First-principles data

crystal	symmetry	system	theory	mean atomic volume [Å³ per atom]	experiment
Ga6PAs2Sb3	Pm, No. 6	uniaxial [001] strain of +1.5%	PET-MAD-S 1.6 (machine-learned potential)	25.4	-
Co2Pd3Si10	I4/mmm	-	r2SCAN+rVV10	14.3	-
zinc silicon nitride	R3m, No. 160	at p = 5 GPa	r²SCAN	10.2	-
Al3Ga2InAs6	P31m, No. 157	-	r²SCAN	23.7	-
zinc-blende boron phosphide	-	biaxially strained by +3% in the (001) plane	SCAN	12.2	unstrained BP (F-43m): volume 11.77 Å³/atom (diffraction)
MnCo2TiO6	R3	-	PBEsol	9.5	-
B1 vanadium carbide	-	at p = 3 GPa	PBE	8.9	VC (Fm-3m) at ambient pressure: volume 9.14 Å³/atom (diffraction)
ordered Ge0.4Si0.6	R-3m, No. 166	-	PBE	21.8	-
Y2AgGa	P4/mmm	at 6 GPa	PET-OMat-S (machine-learned potential)	21.7	-
dhcp aluminum	-	-	CHGNet 0.3.0 (machine-learned potential)	16.6	Al (Fm-3m): volume 16.41 Å³/atom (diffraction)
InGaS3	R3c	+1.5% biaxial strain in the (0001) plane	SevenNet-l3i5+D3(BJ) (machine-learned potential)	20.7	-
layered lithium titanium disulfide	P-3m1, No. 164	-	LDA	14.7	volume 16.03 Å³/atom (diffraction)